Computed values

Task: estimate the DFT (PBE) result for BaCdAsF (P4/nmm) (keeping the BaCdSbF lattice).
Answer: reciprocal of the direction-averaged inverse hole effective mass 0.370 m_e

Measurements on PtSe2 (P-3m1) at ambient pressure find a volume of 20.18 Å³/atom (diffraction).
Q: What does DFT (PBEsol) give for platinum diselenide (PtSe2) (Pa-3) (at p = 3 GPa)?
A: The V/N is 18.9 Å³ per atom.

Q: What does PBE+D3(BJ) give for W3MoS6Se2 (Imm2)?
A: The lattice constant a is 3.184 Å, the cell length b is 24.66 Å, the cell parameter along the c axis is 5.508 Å, the crystal density is 7.660 g cm⁻³, the average nearest-neighbor distance is 2.426 Å and the minimum first-shell distance around S is 2.400 Å.

Q: What does PBE+U give for Gd5Ga2As (Amm2)?
A: The V/N is 26.7 Å³ per atom.

Task: estimate the PET-MAD-S 1.6 (machine-learned potential) result for Sn2Sb2Te5 (P-1).
Answer: V/N 33.8 Å³ per atom

Measurements on MgSiN2 (Pna21) find a Poisson's ratio of 0.246 (powder), a longitudinal speed of sound of 10.33 km/s (polycrystal), a transverse speed of sound of 5.99 km/s (polycrystal) and a Debye temperature of 900 K (polycrystal, from elastic constants).
Q: What does SevenNet-l3i5 (machine-learned potential) give for chalcopyrite magnesium silicon nitride?
A: The C44 is 164.5 GPa, the VRH Poisson's ratio is 0.266, the isotropic aggregate VP is 9.970 km s⁻¹, the polycrystalline transverse sound velocity is 5.630 km s⁻¹ and the Debye temperature from elastic constants is 843.3 K.

In the lab, GaSb0.25As0.75 (alloy, F-43m) shows a band gap of 1.08 eV (film, 300 K, photoemission).
Q: What does PBEsol0 give for ordered GaSb0.25As0.75 (P-43m)?
A: The calculated smallest valence-to-conduction band gap at the same k-point is 1.346 eV.

Q: What does GW (G0W0 from LDA) give for antifluorite Rb2S (Fm-3m) (at 3 GPa)?
A: The calculated smallest valence-to-conduction band gap at the same k-point is 4.305 eV.

Task: estimate the DFT (PBEsol) result for BAlN2 (Cm).
Answer: V/N 8.1 Å³ per atom

Q: What does HSEsol give for a sheet of MoSe2?
A: The IP is 5.82 eV.

Q: What does PW91 give for ordered Sn0.5Ge0.5 (F-43m)?
A: The GH is 28.65 GPa, the Hill-averaged Young's modulus is 70.59 GPa, the C11 is 71.68 GPa, the C12 is 29.95 GPa and the C44 is 35.44 GPa.

Q: What does WC give for VNbO4 (Cmmm)?
A: The calculated band gap is 0.00 eV.